Computed values

HSE06 gives K2FeRuO6 (space group R3m) (uniaxial strain ∥ [0001]: -1%) a net magnetic moment of 0.20 μB/atom.

HISS predicts that V2TiMoS8 (space group Pmm2) has a net magnetic moment of 0.17 μB/atom.

PBEsol gives ZnMn2CrO6 (space group R3) (+1.5% equibiaxial strain in (0001), other strain components zero) a net magnetic moment of 0.40 μB/atom.

HSE06 predicts that Co4Pt3Mn2 (space group C2/m) (-3.6% biaxial strain in the (001) plane) has a net magnetic moment of 1.84 μB/atom.

HSE06 predicts that Na2MnF6 (space group P-31m) has a net magnetic moment of 0.33 μB/atom.

PBEsol predicts that NiCo4Pd (space group P3m1) has a net magnetic moment of 1.24 μB/atom.

PBEsol gives μ-Nb6Co7 a net magnetic moment of 0.08 μB/atom.

HSE06 gives CrBi3Se6S2 (space group C2/m) a net magnetic moment of 0.21 μB/atom.

HSEsol gives FeSbO4 (space group I41md) (spins ferromagnetic) a net magnetic moment of 0.50 μB/atom.

PBEsol predicts that samarium disulfide (space group P2_1/c) has a net magnetic moment of 1.71 μB/atom.

r2SCAN gives Mo2TiCrN4 (space group Imma) (lattice parameters set to Hf2TiCrN4 values) a net magnetic moment of 0.42 μB/atom.

r2SCAN predicts that Fe2Pt5Ni2Si (space group P4/mmm) has a net magnetic moment of 0.93 μB/atom.

When unstrained BaFeO3 (cubic perovskite, Pm-3m) is measured, the saturation moment per atom is 0.7 μB (powder, in a saturating field, magnetisation). LDA gives cubic BaFeO3 (space group Pm-3m) (+2.4% uniaxial strain along [001]) a net magnetic moment of 0.71 μB/atom.

MGGAC predicts that B2 MnNi (space group Pm-3m) has a net magnetic moment of 2.43 μB/atom.

PBEsol gives H2V2O5 (space group C2/m) ((001) in-plane biaxial strain of -2.4%) a net magnetic moment of 0.20 μB/atom.

PBEsol gives Nd3GeN (space group Pm-3m) a net magnetic moment of 2.17 μB/atom.

HSE06 gives Sr2RuFeO6 (space group C2/m) (ε = +1% along [100], all other strain components zero) (remark: doubtful: two programs disagree under PBEsol) a net magnetic moment of 0.80 μB/atom.

HSE06 predicts that AuMnS2 (space group P2/c) has a net magnetic moment of 0.50 μB/atom.

HSE06 gives Mg2FePN4 (space group Fmm2) a net magnetic moment of 0.00 μB/atom.

PBEsol predicts that Mn4FePtNi4 (space group P4mm) (remark: doubtful: a reported test of magnetic order or of stability may not show what is said of it) has a net magnetic moment of 1.95 μB/atom.

r2SCAN gives PuGa (space group Pm-3m) a net magnetic moment of 2.75 μB/atom.

PBEsol predicts that Na2ScTiO4 (space group P2/m) ((001) in-plane biaxial strain of +2.4%) has a net magnetic moment of 0.12 μB/atom.

PBEsol gives BaVO3 (space group P21/m) (on the lattice of SrVO3) a net magnetic moment of 0.20 μB/atom.

r2SCAN predicts that Ag2CuF4 (space group Cmce) (+0.5% biaxial strain in the (001) plane) has a net magnetic moment of 0.14 μB/atom.

rev-vdW-DF2 predicts that Mo2VSe2Te4 (space group P3m1) has a net magnetic moment of 0.09 μB/atom.

optB88-vdW gives Ti2FeCu9 (space group P4/mmm) (remark: doubtful) a net magnetic moment of 0.38 μB/atom.

LDA gives VCo (space group Pm-3m) a net magnetic moment of 0.84 μB/atom.

r2SCAN predicts that SmNiRuGe2 (space group I-4m2) (under an applied pressure of 3 GPa) has a net magnetic moment of 1.14 μB/atom.

r2SCAN gives CoAg2Ni6Cu6 (space group Fmm2) a net magnetic moment of 0.37 μB/atom.

PBEsol predicts that NbCo2Fe (space group P4/mmm) (remark: not the ground state) has a net magnetic moment of 1.26 μB/atom.

PBEsol predicts that BaAg2CuF8 (space group I-4) (under an applied pressure of 10 GPa) has a net magnetic moment of 0.07 μB/atom.

PBEsol predicts that D019 Fe3Ga (space group P63/mmc) has a net magnetic moment of 1.59 μB/atom.